DFT results

[PBE0@PBE] wurtzite zinc telluride (No. 186): theoretical smallest direct gap = 3.151 eV [experiment: ZnTe (P63mc): band gap = 2.3 eV (nanostructure, micro-photoluminescence of single nanowires at room temperature)]
[PET-OMat-S (machine-learned potential)] Fe2Pt3Co3 (P-4m2) (remark: without LO-TO splitting): top optical phonon = 237 cm⁻¹
[optB88-vdW] CoV2 (Fm-3m) (remark: doubtful: the cell is unstable against strain in DFT): elastic constant C11 = 236.2 GPa, elastic constant C12 = 166.4 GPa, elastic constant C44 = -10.29 GPa
[r2SCAN+rVV10] WS3 (P4/nmm), at 2 GPa: theoretical band gap = 0.00 eV
[DFT (PBE)] scandium niobate (No. 4) (remark: doubtful: it includes the strain energy of another functional's geometry): energy of formation = -3.03 eV per atom
[PBE+D3(BJ)] TaReS2Te2 (No. 156), -0.75% (0001) biaxial strain: volume = 20.6 Å³ per atom
[HSE06@PBE] sodium lithium fluoride Na2LiF3 (No. 164): theoretical band gap = 8.77 eV
[vdW-DF-cx] CsCl-type TiCo: volume = 12.7 Å³ per atom
[DFT (PBE)] zirconium titanium silicide ZrTiSi4 (No. 38), uniaxially strained by -1% along [010]: density of states at the Fermi level = 0.198 states/eV per atom, energy relative to the unstrained cell = 1.022 meV/atom, uniaxial stress, positive in tension = -2.015 GPa
[rigid-ion Morse (force field)] GeSiO4 (Cmmm), -0.8% biaxial strain in the (001) plane: energy relative to the unstrained cell = 1.751 meV/atom, mean in-plane stress, positive in tension = -4.017 GPa
[DFT (PBEsol)] ZrTiN2 (C2/m): lattice constant a = 5.384 Å, lattice constant b = 9.346 Å, lattice constant c = 5.371 Å, density = 6.524 g/cm³, mean distance to the nearest neighbour = 2.147 Å, β of the conventional cell = 109.2 °
[DFT (PBE)] Pb2SSe (No. 166), +1% (0001) biaxial strain (remark: without LO-TO splitting): top optical phonon = 181 cm⁻¹
[MACE-MPA-0 (machine-learned potential)] PbHg2STe2 (P3m1): volume = 36.8 Å³ per atom
[DFT (PBEsol)] Cd5MgS3Se3 (No. 156): density = 4.891 g/cm³, mean distance to the nearest neighbour = 2.543 Å, lattice constant a = 4.192 Å, lattice constant c = 20.51 Å, mean distance from the Mg site to its 4 nearest neighbours = 2.532 Å
[DFT (r2SCAN)] Ta2CS (R-3m): volume = 13.8 Å³ per atom
[DFT (r2SCAN)] Ca-Mg-Bi compound CaMg2Bi2 (No. 164): volume = 30.3 Å³ per atom [experiment: volume = 29.57 Å³/atom (173 K, diffraction)]
[SevenNet-0 (machine-learned potential)] PrNi2B2C (I4/mmm), +2.4% biaxial strain in the (110) plane: volume = 11.9 Å³ per atom
[LDA (VWN)] LaThRu6B4 (P6/mmm): theoretical band gap = 0.00 eV
[GFN1-xTB (tight binding)] β-silicon nitride, at 6 gigapascals: theoretical band gap = 5.03 eV [experiment: Si3N4 (amorphous) at ambient pressure: band gap = 5.0 eV (approximate value)]
[DFT (r2SCAN)] CdZnO2 (P-4m2) (remark: doubtful: it includes the strain energy of another functional's geometry): energy of formation = -1.39 eV per atom
[DFT (PBEsol)] beta-niobium oxyphosphate (No. 62), uniaxially strained by -2% along [100]: mean electron mass = 0.81 electron masses
[DFT (PBEsol)] CdZn3S3Se (R3m), +1% biaxial strain in the (0001) plane: lowest optical phonon at the zone centre (negative if imaginary) = 62.00 cm⁻¹, mean electronic relative permittivity = 6.535, long-wavelength refractive index (mean over directions) = 2.556
[DFT (LDA)] ZrSi7C8 (P3m1): density = 3.688 g/cm³, mean distance to the nearest neighbour = 1.897 Å, lattice constant a = 3.106 Å, lattice constant c = 20.69 Å, mean distance from the Zr site to its 4 nearest neighbours = 2.099 Å
[GW (G0W0@PBE)] γ-lithium metaborate, -1.5% [001] uniaxial strain, lateral dimensions fixed: theoretical smallest direct gap = 10.01 eV [experiment: unstrained LiBO2 (P21/c): optical gap = 7.56 eV (vacuum-UV transmission cutoff)]